Computed values

HISS predicts that ordered Ga0.75Al0.25Sb [Amm2] has a calculated electronic band gap of 1.3 eV. hybrid DFT (HSE06) gives InO [I4/mmm] (+1% biaxial strain in the (001) plane) a calculated electronic band gap of 1.5 eV. hybrid DFT (HSE06) predicts that Ga4Si [I4/m] has a calculated electronic band gap of 0.0 eV. hybrid DFT (HSE06) predicts that LaCN2Br [P21/m] has a calculated electronic band gap of 4.6 eV. DFT (r2SCAN) gives Zr5CN4 [P-6m2] (on the lattice of Nb5CN4) a calculated electronic band gap of 0.0 eV. r2SCAN+D3(BJ)-ATM gives Na2NbO3F [I4mm] a calculated electronic band gap of 2.3 eV. hybrid DFT (HSE06) gives Ga3C [R-3m] a calculated electronic band gap of 0.0 eV. CAM-B3LYP predicts that ordered ZnS0.8Te0.2 [P3m1] has a calculated electronic band gap of 3.9 eV. DFT (r2SCAN) predicts that cubic ZnTe has a calculated electronic band gap of 1.8 eV. In experiments on it, the band gap is 2.39 eV (2 K). hybrid DFT (HSE06) predicts that α-MgH2 [P42/mnm] has a calculated electronic band gap of 4.9 eV. hybrid DFT (HSE06) gives Na3LiZn2Ge2Se8 [P1] a calculated electronic band gap of 2.7 eV. hybrid DFT (HSE06) gives BaMgPd2Cd2 [P-3m1] (on the lattice of BaMgPd2Zn2) a calculated electronic band gap of 0.0 eV. hybrid DFT (HSE06) predicts that LiNbIrIn [F-43m] has a calculated electronic band gap of 1.1 eV. vdW-DF3-opt2 gives YRhAuCu [Pmmm] a calculated electronic band gap of 0.0 eV. MGGAC gives SnPtS2Se2 [C2/m] (+1.6% uniaxial strain along [001]) a calculated electronic band gap of 0.9 eV. optB88-vdW gives ordered MgS0.2Se0.8 [R3m] a calculated electronic band gap of 2.6 eV. HISS predicts that Mo3TeS8 [R-3m] has a calculated electronic band gap of 0.0 eV. DFT (PBEsol) gives Zr2Fe [Cmcm] a calculated electronic band gap of 0.0 eV. When Zr2Fe (phase not stated) is measured, the band gap is 0 eV (a metal, no gap). optB86b-vdW predicts that NiIn2 [I4/mcm] has a calculated electronic band gap of 0.0 eV. SCAN0 predicts that alpha-HgS (-0.8% biaxial strain in the (11-20) plane) has a calculated electronic band gap of 3.1 eV. Experiment gives unstrained HgS (red HgS, P3121) a band gap of 2.1 eV. CAM-B3LYP gives Sc2AlGaN4 [R3m] a calculated electronic band gap of 5.1 eV. hybrid DFT (HSE06) gives CsRb2RhF6 [R-3] a calculated electronic band gap of 4.7 eV. DFT (PBEsol) predicts that SrScGa2 [Amm2] has a calculated electronic band gap of 0.0 eV. PBEsol+DMFT predicts that delafossite CuAlO2 [R-3m] (+1% biaxial strain in the (10-10) plane) has a calculated electronic band gap of 3.9 eV. HLE17 gives BaSeBr [Immm] (-4.5% uniaxial strain along [010], other dimensions held) a calculated electronic band gap of 1.9 eV. DD-r2SCANH predicts that MgAu2SiSe4 [Pmn21] has a calculated electronic band gap of 2.4 eV. hybrid DFT (HSE06) gives In3Al2As4Sb [Imm2] a calculated electronic band gap of 0.9 eV. PBE0 predicts that ordered Mg0.25Zn0.75O [Cmmm] (-1.6% uniaxial strain along [100]) has a calculated electronic band gap of 3.9 eV. In the lab, Mg0.25Zn0.75O (alloy, P63mc) shows a band gap of 3.83 eV (film, optical absorption). hybrid DFT (HSE06) predicts that r-BN (at 1 GPa) has a calculated electronic band gap of 5.3 eV. Measurements on BN (3-layer polytype, R3m) at ambient pressure find an optical gap of 5.95 eV (8 K, micro-photoluminescence). hybrid DFT (HSE06) predicts that CaZn2Cu4 [I4/mmm] has a calculated electronic band gap of 0.0 eV. hybrid DFT (HSE06) gives ordered In0.5Al0.5P [P3m1] (+1.5% biaxial strain in the (0001) plane) a calculated electronic band gap of 2.3 eV. Experiment gives In0.5Al0.5P (zincblende random alloy, F-43m) a smallest direct gap of 2.6 eV (film, low-temperature optical absorption). B3PW91 gives ordered Al0.25In0.75Sb [P-43m] a calculated electronic band gap of 1.0 eV.